DFT results

According to GGA-PBEsol, Cs2 P2 Si1 [Ibam] has an energy of formation of -0.53 eV/atom.
According to PET-OMat-S (machine-learned potential), ZrV5O3 [P31m] (remark: without LO-TO splitting) has a top optical phonon of 448 cm-1.
At the r²SCAN level, Al6 Sr2 Zn1 [C2/m] shows a density of 3.436 g/cm³, a mean distance to the nearest neighbour of 2.800 Å, a lattice constant a of 10.22 Å, a lattice constant b of 6.040 Å, a lattice constant c of 6.465 Å and a β of the conventional cell of 103.0 °.
According to HSE03, rock-salt indium nitride [Fm-3m] has a theoretical band gap of 0.76 eV. Measurements on InN (P63mc) find a band gap of 0.7 eV (photoluminescence).
According to SevenNet-l3i5 (machine-learned potential), Ag1 Ir2 Mg3 [P4/mmm] has a bulk modulus of 99 GPa.
According to G0W0+BSE, antimony trifluoride [Ama2] (at 1.5 GPa) has a binding energy of the lowest direct exciton of 1.088 eV and a refractive index at 589 nm with excitons of 1.810. Measurements on SbF3 (Ama2) at ambient pressure find a refractive index of 1.667 (at 589 nm, greatest principal value).
According to GGA-PBEsol, In3 Rh2 [P-3m1] has an energy of formation of -0.37 eV/atom.
At the LC-ωPBE level, zinc sulphide [P3m1] (+3.6% shear strain between [0001] and [1-100]) shows a theoretical smallest direct gap of 8.334 eV. In experiments on unstrained ZnS (zinc blende, F-43m), the band gap is 3.68 eV (direct, bulk).
According to mBEEF, CaZr2Ir2 [I4/mmm] (-1.5% biaxial strain in the (001) plane) has a density of states within about 0.2 eV of the Fermi level of 0.657 states/eV per atom, an energy relative to the unstrained cell of 4.831 meV/atom and a mean in-plane stress, positive in tension of -2.541 GPa.
At the HSE06 level, Pd2AgZn [Fm-3m] (remark: without LO-TO splitting) shows a top optical phonon of 192 cm-1.
At the optB88-vdW level, Cd1 K2 S4 Sn1 [I-4] (at 1 GPa) shows a theoretical smallest direct gap of 1.735 eV.
According to rVV10, Hf1 Se4 Sn1 [Cm] has a highest zone-centre vibration of the computed cell of 239.8 cm⁻¹.
According to PBEsol+DMFT, Hf1 S4 Ti1 [Pmn2_1] has a theoretical band gap of 0.73 eV.
At the EAM (force field) level, Au1 Pd1 Zr4 [Cmmm] shows a bulk modulus of 124 GPa.
At the BLYP level, Ga4 S3 Se2 Te1 [P1] (remark: doubtful: it includes the strain energy of another functional's geometry) shows an energy of formation of -0.52 eV/atom.
At the MEAM (force field) level, L12-ordered Fe3Pt (-2.4% biaxial strain in the (110) plane) shows an energy relative to the unstrained cell of 14.16 meV/atom and a mean in-plane stress, positive in tension of -7.515 GPa.